Calculated properties

| compound | space group | case | method | remark | result | experiment |
|---|---|---|---|---|---|---|
| CoNi₂ | - | (0001) surface slab, thickness ≈ 12 Å, indexed as {111} in the underlying cubic cell, Ru substituted for the outermost Ni | PBEsol | - | work function 5.31 eV | - |
| Zr2NiZnAl2 | C2/m | - | PBEsol | - | energy of formation -0.44 eV per atom | - |
| Cs2PdI6 | I4/mmm | (100) surface, 13.8 Å film | PBE | - | electron affinity 5.39 eV | - |
| lithium aluminum disulfide | P3m1, no. 156 | lead-for-aluminum substitution (Pb_Al), on 1 of 9 sublattice sites | LDA | doubtful: it includes the strain energy of another functional's geometry | substitution energy 2.31 eV | - |
| WSiC₂(101̄0) surface | P6₃mc, no. 186 | film thickness 5.4 Å | PBE | - | mean distance to the nearest neighbour 1.865 Å; distance between the film's outermost nuclei 4.189 Å; shortest distance between two atoms 1.796 Å | - |
| CsRbSnBr₆(110) surface | F4̄3m, no. 216 | film thickness 15.7 Å | PBE | - | ionization potential 6.64 eV | - |
| HfSnSi2O8 | I-4m2 | - | PBE | - | lattice constant a 6.608 Å; lattice constant c 6.055 Å | - |
| SnGeSi | P-3m1 | Ga substituting for Si, 1 in 8 | PW91 | - | density of states within about 0.4 eV of the Fermi level 0.131 states/eV per atom | - |
| VTaC2 | R-3m | - | PBEsol | - | lattice constant a 3.049 Å; lattice constant c 14.74 Å | - |
| GeSi₃C₃Sn(112̄0) surface | R3m, no. 160 | film thickness 5.0 Å | PBEsol | - | surface energy 1.31 J/m² | - |
| LiZn3 | P63/mmc | - | LAK | - | density of states within about 0.4 eV of the Fermi level 0.221 states/eV per atom | - |
| Cu₃Sn | P6₃/mmc, no. 194 | - | PBE | - | density of states within about 0.2 eV of the Fermi level 0.267 states/eV per atom | - |
| hcp nickel(0001) surface | P6₃/mmc, no. 194 | film thickness 6.1 Å | SevenNet-0 (machine-learned potential) | - | surface energy 1.68 J/m² | Ni (Fm-3m): mean surface energy = 2.28 J/m² (solid-vapor surface) |
| HfSnS₄(110) surface | Imma, no. 74 | film thickness 10.3 Å | HSE06@PBE | - | theoretical smallest direct gap 1.989 eV | - |
| Ga₂AsI | Cm, no. 8 | - | r²SCAN+D3(BJ) | - | volume 28.6 Å³ per atom | - |
| L12 NbCo₃(111) surface | - | film thickness 8.3 Å | PBEsol | - | mean distance to the nearest neighbour 2.472 Å; distance between the film's outermost nuclei 6.132 Å; shortest distance between two atoms 2.456 Å | - |
| 1T-Li₂MnO₂(0001) surface | - | film thickness 5.2 Å | MACE-MPA-0 (machine-learned potential) | - | surface energy 0.43 J/m² | - |
| Pt₆Si₂Ge | P6̄, no. 174 | - | SevenNet-0 (machine-learned potential) | doubtful: the cell and its end members may not have kept one structure | energy of mixing from Pt2Ge and Pt2Si in the P-62m structure -12.20 meV/atom | - |
| Ge₇Si₅ | R3, no. 146 | - | PBEsol | - | energy of formation 0.02 eV per atom | - |
| TaNbB2 | Amm2 | (010) surface, 4.9 Å film | PBEsol | - | theoretical band gap 0.00 eV | - |
| InGa₂P₃(101̄0) surface | P6₃mc, no. 186 | film thickness 3.4 Å | PBEsol | - | theoretical band gap 1.86 eV | - |
| cadmium chloride | R3̄m, no. 166 | nanosheet, 1L | PBE0@PBE | - | theoretical smallest direct gap 6.034 eV | bulk CdCl2 (R-3m): band gap = 6.4 eV (single crystal, near-normal-incidence reflectance) |
| Ti₂ZnSi | Pmmm, no. 47 | - | PBEsol | - | lowest optical phonon at the zone centre (negative if imaginary) 138.2 cm⁻¹ | - |
| KBa3Ru2O9 | P63/mmc | neutral O interstitial, 30-atom cell | LDA | - | net spin moment of the cell 8 μB; largest spin moment on one atom 1.541 μB | - |